Simulation summary

Formula  Space group  Theory  Result  measured
monoclinic (C₂H₆O)₂(Br₂)  #12  r2SCAN+D4  net spin moment 0.0 Bohr magnetons per atom  -
monoclinic La₃CoSb₄Te₂  #11  r2SCAN meta-GGA  volume 29 Å3/atom  -
monoclinic Na₂SiSe₃  #12  HSE06 hybrid DFT  calculated band-gap energy 2.4 eV  -
trigonal Mn₂MoO₆  #149  r2SCAN+U  volume 11 Å3/atom  -
orthorhombic CrAsO₄  #62  r2SCAN+U  volume 11 Å3/atom  -
trigonal Mg₂HgSb₂  #156  r2SCAN+rVV10  density ρ 6.30 g/cm³; signed distance to the hull of all other phases (positive above) 68 meV atom⁻¹; cohesive energy of the solid 2.25 eV per atom; DOS(EF) 0.17 per eV per atom  -
monoclinic CoMnFe₄O₈  #12  r2SCAN+U  site magnetic moment (max.) 4.07 μ_B; μ_0M_s 0.62 T; min(E_non-FM) − EFM -247 meV per magnetic atom  Co0.5Mn0.5Fe2O4 (Fd-3m): saturation moment per atom = 0.53 μB (nanostructure, 4.2 K, VSM to 12 T)
tetragonal NiSc₄BN₄  #129  r2SCAN meta-GGA  net spin moment 0.0 Bohr magnetons per atom  -
Mn2VO4  Cm  r2SCAN+U  net spin moment 0.0 Bohr magnetons per atom  -
Ag4P2O7  Cm  r2SCAN meta-GGA  net spin moment 0.0 Bohr magnetons per atom  -
monoclinic SrLaRu₄As₄  #12  GGA-PBEsol  density ρ 8.33 g/cm³; DOS(EF) 0.46 per eV per atom  -
monoclinic ordered SiSe₀.₅S₁.₅  #5  DD-r2SCANH with spin-orbit coupling  calculated band-gap energy 4.4 eV  -
cubic Cs₂KInBr₆  #225  r2SCAN+rVV10  density ρ 4.00 g/cm³; cohesive energy of the solid 3.06 eV per atom  -
monoclinic ThClF₃  #12  DD-r2SCANH with spin-orbit coupling  minimum direct energy gap less the fundamental gap with the dielectric-dependent hybrid DD-r²SCANH 0.03 eV  -
orthorhombic K₂CuMnF₆  #69  r2SCAN+U  site magnetic moment (max.) 4.10 μ_B; μ_0M_s 0.00 T; min(E_non-FM) − EFM -3 meV per magnetic atom  -
Li2Hg3O3  Cm  r2SCAN meta-GGA  E_f -1.0 eV per atom  -
orthorhombic CaScIr₄B₄  #22  r2SCAN meta-GGA  modulus of rigidity 43 GPa; tensile modulus 120 GPa  -
LiCr2RuO6  R3  r2SCAN meta-GGA  E_f -1.9 eV per atom  -
monoclinic Ac₃SbSe₃  #5  r2SCAN+rVV10  volume 31 Å3/atom  -
orthorhombic KInSn  #62  r2SCAN meta-GGA  density ρ 4.80 g/cm³; signed distance to the hull of all other phases (positive above) -42 meV atom⁻¹; cohesive energy of the solid 2.52 eV per atom; DOS(EF) 0.09 per eV per atom  -
Fe2TiO4  C2/c  r2SCAN+U  site magnetic moment (max.) 3.40 μ_B; μ_0M_s 0.00 T; min(E_non-FM) − EFM -35 meV per magnetic atom  Fe2TiO4 (phase not stated): ordered moment = 4.2 μB (for Fe, 4.2 K); Fe2TiO4 (ulvöspinel, Fd-3m): saturation moment per atom = 0.029 μB (in a saturating field, approximate; weak net moment of a nominal antiferromagnet)
tetragonal LaAgSb₂  #129  r2SCAN meta-GGA  density ρ 7.57 g/cm³; signed distance to the hull of all other phases (positive above) -74 meV atom⁻¹; cohesive energy of the solid 3.82 eV per atom; DOS(EF) 0.17 per eV per atom  -
monoclinic CsPbO(CO₃)  #6  r2SCAN meta-GGA  E_f -1.5 eV per atom  -
monoclinic CeU₂O₆  #15  r2SCAN+U  net spin moment 0.4 Bohr magnetons per atom  -
monoclinic MnPtSe₃  #12  r2SCAN+rVV10  site magnetic moment (max.) 4.18 μ_B; μ_0M_s 0.00 T; min(E_non-FM) − EFM -76.5 meV per magnetic atom  -
K3Ac2Ta3O12  R-3  HSE06 hybrid DFT  net spin moment 0.0 Bohr magnetons per atom  -
monoclinic Mg₃PtO₅  #12  r2SCAN meta-GGA  E_f -2.2 eV per atom  -
Y2ScC4S  Imm2  GGA-PBEsol  PBEsol (∂P/∂T)_V at 300 K 3.61 MPa/K  -
NaPrSe2  R-3m  r2SCAN+rVV10  E_f -1.9 eV per atom  -
rhombohedral Ag₃AuS₂  #166  HSE06 hybrid DFT  calculated minimum direct band gap 1.90 eV  -
RbCrO2  R-3m  r2SCAN+rVV10  net spin moment 0.0 Bohr magnetons per atom  -
tetragonal Cs₂MgMn₂Te₄  #134  r2SCAN meta-GGA  net spin moment 0.0 Bohr magnetons per atom  -